DFT results

We ran revPBE on CsBi3Se5 in Pnma and found that its formation energy is -0.56 eV per atom.
When Li2In2GeS6 in Cc is calculated with rev-vdW-DF2, the lattice constant a is 12.244 Å, the lattice constant b is 7.096 Å, the lattice constant c is 12.215 Å and the cell angle β is 110.39 degrees. As measured, it has a = 12.165, b = 7.084, c = 12.131 Å (single crystal, 296 K, single-crystal diffraction, on the paper's own axes).
We ran DFT-PBEsol on tetragonal Heusler Rh2FeSn and found that its lattice constant c is 7.017 Å. As measured, it has a = 4.15, c = 6.91 Å.
We ran DFT-PBEsol on K2Ce(PO4)2 in I41/amd and found that its formation energy is -2.64 eV per atom.
When 2H graphite (carbon) is calculated with LAK, the volume is 9.2 Å³ per atom. Measurements on it find a volume of 8.82 Å³/atom (diffraction).
We ran DFT (LDA) on BiTeI in P3m1 and found that its static dielectric constant is 29.2.
When pyrite-type osmium(IV) sulfide in Pa-3 (r2SCAN-optimized structure) is calculated with DD-r2SCANH, the calculated least direct gap is 0.87 eV.
We ran r2SCAN+D4 on cubic perovskite BZO (remark: without LO-TO splitting) and found that its highest zone-center phonon is 501 cm⁻¹. Experiment gives it a highest zone-centre phonon of 516 cm⁻¹ (cubic perovskite, single crystal, infrared reflectivity with Kramers-Kronig analysis).
When caesium thiocyanate (CsSCN) in Pnma is calculated with vdW-DF-cx, the isotropic shear modulus is 4.96 GPa, the isotropic Young's modulus is 13.2 GPa, the isotropic Poisson's ratio is 0.328, the elastic constant C11 is 17.7 GPa, the elastic constant C12 is 5.6 GPa and the elastic constant C13 is 14.3 GPa.
We ran LAK on alpha-tungsten monoboride in I41/amd and found that its bulk modulus is 350 GPa. Measurements on it find a bulk modulus of 381 GPa (powder, radial X-ray diffraction in a diamond anvil cell to 36 GPa).
When γ-cuprous bromide is calculated with DFT (r2SCAN), the elastic constant C33 is 57.9 GPa, the elastic constant C44 is 17.1 GPa and the elastic constant C66 is 17.1 GPa. As measured, it has a C44 of 14.7 GPa.
We ran optB88-vdW on spinel CdIn2O4 in Fd-3m and found that its lattice constant a is 9.274 Å. Measurements on CdIn2O4 (Fd-3m) find a = 9.167 Å (spinel).
We ran PBEsol with ACBN0's U's on orthorhombic barium dibromide in Pnma (r2SCAN+rVV10 optimized structure) and found that its calculated band gap is 6.02 eV.
When thallium titanyl phosphate (TlTiO(PO4)) in Pna21 is calculated with DFT-PBEsol (remark: of the electrons alone, at long wavelengths), the refractive index is 2.14 and the birefringence is 0.0864.
When K2ReH9 in P-62m is calculated with revPBE, the formation energy is -0.20 eV per atom.
We ran LAK on rock-salt calcium sulphide and found that its formation energy is -2.45 eV per atom. Experiment gives it a formation enthalpy of -2.5 eV/atom (cubic).
We ran revTPSS on KDP-type ADA and found that its volume is 9.9 Å³ per atom. When NH6AsO4 (I-42d) is measured, the volume is 9.53 Å³/atom (diffraction).
We ran r2SCAN+D4 on L12 FePd3 in Pm-3m and found that its volume is 14.3 Å³ per atom.
We ran r2SCAN+rVV10 on niobium subcarbide (Nb2C) in Pnma and found that its cohesive energy is 7.69 eV per atom. In the lab, Nb2C (hexagonal, P63/mmc) shows a cohesive energy of 8.1 eV per atom (atomization energy from thermochemical data at 298 K).
When YAl2 in Fd-3m is calculated with DFT (LDA), the lattice constant a is 7.736 Å. Measurements on YAl2 (Fd-3m) find a = 7.863 Å (powder XRD).
When orthorhombic silver(I) chromate is calculated with r2SCAN0, the calculated band gap is 3.84 eV. As measured, it has a band gap of 1.82 eV (orthorhombic, powder, UV-vis diffuse reflectance).
When chalcopyrite cadmium germanium diarsenide (r2SCAN+rVV10 optimized structure) is calculated with r2SCANh, the calculated least direct gap is 0.60 eV. When it is measured, the band gap is 0.53 eV.
When CaTi2O4-type magnesium chromite is calculated with HSE06+D3, the formation energy is -2.51 eV per atom. In experiments on MgCr2O4 (picrochromite, Fd-3m), the formation enthalpy is -1783.6 kJ/mol (298.15 K).
We ran PBE+D3 on strontium boride (SrB6) in Pm-3m and found that its lattice constant a is 4.166 Å. As measured, it has a = 4.2 Å (CaB6 type (D21)).